Relaxed structures from a DFT study of InSb (F-43m) with Ge on 6.25% of the In sites (9.0×10²⁰ cm⁻³); periodic array of neutral dopants, at the undoped r2SCAN+rVV10 lattice

They can include metastable forms, forms that only their symmetry keeps from distorting, and reference structures, such as a clean host or a free molecule. Many lattices were held, and may come from another functional.

A doped cell (GeIn15Sb16), relaxed in r2SCAN on the undoped crystal's lattice:
{"group": "I-43m", "cell": {"a": 13.041}, "sites": [["Ge", "2a", 0, 0, 0], ["In", "6b", 0, 0, 0.5], ["In", "24g", 0.0014, 0.2487, 0.7513], ["Sb", "8c", 0.1212, 0.1212, 0.1212], ["Sb", "24g", 0.1242, 0.3741, 0.3741]]}
